Task: estimate the DFT (r2SCAN) result for Pr2YPt2 (R-3).
Answer: ρ_calc 9.67 g cm⁻³, energy relative to competing phases 5 meV per atom and density of states at the Fermi energy 0.82 per eV per atom

Task: estimate the DFT (r2SCAN) result for LaTh3N5 (R3m).
Answer: enthalpy of formation -1.77 eV per atom

Task: estimate the r2SCAN+rVV10 result for a (0001)-oriented PbTi(BO3)2 surface (R-3).
Answer: IP 5.30 eV

Q: What does PBEsol give for 4H-SiC with the addition of 2 N and 1 Si (structure 000061)?
A: The energy referenced to the starting point is -0.54 eV.

Task: estimate the r2SCAN+U result for Sr2CuFeO6 (Fm-3m).
Answer: largest atomic magnetic moment 3.30 μB, net magnetization 0.00 T, modulus of the electron spin polarization P(E_F) 0.0 % and energy by which FM order is favored over the best competing order -123 meV per magnetic atom

Q: What does r2SCAN+rVV10 give for TlLuS2 (R3m)?
A: The net magnetic moment μ is 0.00 μ_B/atom.

Q: What does DFT (r2SCAN) give for the (001) surface of TaO(AsO4) (P2_12_12_1)?
A: The E_surf is 1.16 J m-2.

Task: estimate the DFT (r2SCAN) result for Sr2PtAu (Fm-3m).
Answer: ρ_calc 9.08 g cm⁻³, energy relative to competing phases 58 meV per atom, cohesive energy per atom 3.97 eV per atom and density of states at the Fermi energy 0.51 per eV per atom

Task: estimate the DFT (r2SCAN) result for HoThAl4 (I-4m2) (remark: 4f levels left out).
Answer: theoretical E_gap 0.00 eV

Q: What does DFT (PBE) give for H–Si(NH)–O–Si–F dimers at +0.5% strain?
A: The steric and strain contribution to the energy is 0.81 eV per dimer and the ionization energy (IE) is 5.16 eV.

Task: estimate the DFT (r2SCAN) result for a (210)-oriented IrZn surface (Pm-3m).
Answer: E_vac − E_F 4.72 eV

Q: What does DFT (r2SCAN) give for ScTaN2 (P6_3/mmc)?
A: The net magnetic moment μ is 0.00 μ_B/atom.

Q: What does DFT (r2SCAN) give for cubic Laves phase ZrCo2?
A: The atomic volume is 14.0 Å³/atom.
Experimentally, it has a volume of 13.89 Å³/atom (diffraction).

Q: What does GW (G0W0 from r2SCAN) give for KHS (I4/m) (start: r²SCAN)?
A: The theoretical E_gap is 5.79 eV.

Task: estimate the a learned potential, on a structure that the potential relaxed and DFT didn't result for LiTa2Al3 (P4/mmm).
Answer: volume of the MLFF-optimized structure without DFT optimization 16.42 Å³/atom, MLIP formation energy (MLIP-relaxed structure, no DFT relaxation) -0.192 eV per atom and ML-potential decomposition energy (negative if stable, structure relaxed by the potential and not by DFT) 87 meV per atom

Task: estimate the DFT (PBE) result for a (101)-oriented Th2Pd surface (I4/mcm).
Answer: E_vac − E_F 3.16 eV